crystal, symmetry, method, result, experiment
Hf3ZrCN3, "R3m, No. 160", PET-OMAD-S (machine-learned potential), elastic constant C44 190.6 GPa, -
Ti3VC2N2, "R3m, No. 160", GFN1-xTB (tight binding), elastic constant C44 119.9 GPa; Poisson's ratio (Hill average) 0.288, -
Sc2SeTe2, P-6m2, DFT (PBE), elastic constant C44 13.73 GPa; Poisson's ratio (Hill average) 0.347; longitudinal speed of sound in a polycrystal 3.965 km/s; transverse speed of sound in a polycrystal 1.918 km/s; elastic Debye temperature 203.9 K, -
ScIn3O6, "R3, No. 146", DFT (PBEsol), elastic constant C44 65.68 GPa; Poisson's ratio (Hill average) 0.328; longitudinal speed of sound in a polycrystal 6.346 km/s; transverse speed of sound in a polycrystal 3.210 km/s; elastic Debye temperature 461.6 K, -
fcc Co, -, optB88-vdW, elastic constant C44 137.1 GPa; largest spin moment on one atom 1.608 μB; Poisson's ratio (Hill average) 0.300; longitudinal speed of sound in a polycrystal 6.100 km/s; transverse speed of sound in a polycrystal 3.260 km/s; elastic Debye temperature 491.2 K, "C44 = 92 GPa (298 K), Poisson's ratio = 0.337 (β (fcc), 298 K), Debye temperature = 410 K (cubic); Co (P63/mmc): longitudinal speed of sound = 5.88 km/s (293 K), transverse speed of sound = 3.1 km/s (293 K); Co (cubic close-packed (fcc), nanocrystalline, Fm-3m): ordered moment = 1.8 μB (film, 21.6 nm, for Co, 300 K, SQUID magnetometry)"
Hf4Al2CN, "P-3m1, No. 164", PET-OMat-S (machine-learned potential), elastic constant C44 99.63 GPa; Poisson's ratio (Hill average) 0.227; longitudinal speed of sound in a polycrystal 5.139 km/s; transverse speed of sound in a polycrystal 3.053 km/s; elastic Debye temperature 397.1 K, -
HfTiVN3, "P3m1, No. 156", PET-MAD-S 1.6 (machine-learned potential), elastic constant C44 178.2 GPa; Poisson's ratio (Hill average) 0.253, -
Pd2HgTe3, P-3m1, PET-OMat-S (machine-learned potential), elastic constant C44 16.27 GPa; highest zone-centre vibration of the computed cell 197.6 cm⁻¹; Poisson's ratio (Hill average) 0.347; longitudinal speed of sound in a polycrystal 2.818 km/s; transverse speed of sound in a polycrystal 1.363 km/s; elastic Debye temperature 154.8 K, -
Co3PdAg5Sn3, "P3m1, No. 156", MACE-MPA-0 (machine-learned potential), elastic constant C44 11.70 GPa; highest zone-centre vibration of the computed cell 184.0 cm⁻¹, -
LiGaO2, P4/mmm, MACE-MPA-0 (machine-learned potential), elastic constant C44 138.9 GPa, -
BiSbSeTe2, "R3m, No. 160", PBE+D3(BJ), elastic constant C44 31.60 GPa, -
TaNb2B2, "P4/mbm, No. 127", PET-OMat-S (machine-learned potential), elastic constant C44 179.1 GPa; highest zone-centre vibration of the computed cell 600.3 cm⁻¹; energy of mixing from Nb3B2 and Ta3B2 in the P4/mbm structure -7.321 meV/atom; Poisson's ratio (Hill average) 0.229; longitudinal speed of sound in a polycrystal 6.872 km/s; transverse speed of sound in a polycrystal 4.075 km/s, -
Ca2SnPBr3, "P4/mmm, No. 123", MACE-MPA-0 (machine-learned potential), elastic constant C44 9.32 GPa; highest zone-centre vibration of the computed cell 168.3 cm⁻¹; Poisson's ratio (Hill average) 0.293; longitudinal speed of sound in a polycrystal 3.799 km/s; transverse speed of sound in a polycrystal 2.055 km/s; elastic Debye temperature 219.2 K, -
ilmenite-type LiTaO3, "R-3, No. 148", DFT (PBEsol), elastic constant C44 23.96 GPa, -
CdZn5S3Se3, "P3m1, No. 156", MACE-MPA-0+D3(BJ) (machine-learned potential), elastic constant C44 20.22 GPa; Poisson's ratio (Hill average) 0.335, -
CsK3Cl4, R-3m, PET-OMat-S (machine-learned potential), elastic constant C44 10.93 GPa; Poisson's ratio (Hill average) 0.267; longitudinal speed of sound in a polycrystal 3.328 km/s; transverse speed of sound in a polycrystal 1.877 km/s; elastic Debye temperature 189.6 K, -
InAlPSb, P3m1, PET-OMAD-S (machine-learned potential), elastic constant C44 18.71 GPa, -
L10 NiPd, -, MEAM (force field), elastic constant C44 92.09 GPa; Poisson's ratio (Hill average) 0.343; longitudinal speed of sound in a polycrystal 5.140 km/s; transverse speed of sound in a polycrystal 2.515 km/s; elastic Debye temperature 356.6 K, -
Fe3Cu3Al2, "R-3m, No. 166", SevenNet-0 (machine-learned potential), elastic constant C44 31.45 GPa, -
Sb2Ge2Se5, "P-3m1, No. 164", rVV10, elastic constant C44 29.01 GPa; highest zone-centre vibration of the computed cell 192.1 cm⁻¹; Poisson's ratio (Hill average) 0.237, -
AgSnTeSe, "R3m, No. 160", MACE-MPA-0 (machine-learned potential), elastic constant C44 15.95 GPa; Poisson's ratio (Hill average) 0.346; longitudinal speed of sound in a polycrystal 3.185 km/s; transverse speed of sound in a polycrystal 1.544 km/s; elastic Debye temperature 174.2 K, -
PbSnSSe, "R3m, No. 160", PET-OMat-S (machine-learned potential), elastic constant C44 14.06 GPa; Poisson's ratio (Hill average) 0.327; longitudinal speed of sound in a polycrystal 2.947 km/s; transverse speed of sound in a polycrystal 1.495 km/s; elastic Debye temperature 165.2 K, -
GaAl2AsSb2, P3m1, DFT (PBE), elastic constant C44 28.05 GPa, -
ScInAlN3, P3m1, SevenNet-0+D3(BJ) (machine-learned potential), elastic constant C44 89.20 GPa; Poisson's ratio (Hill average) 0.303; longitudinal speed of sound in a polycrystal 7.176 km/s; transverse speed of sound in a polycrystal 3.813 km/s; elastic Debye temperature 574.3 K, -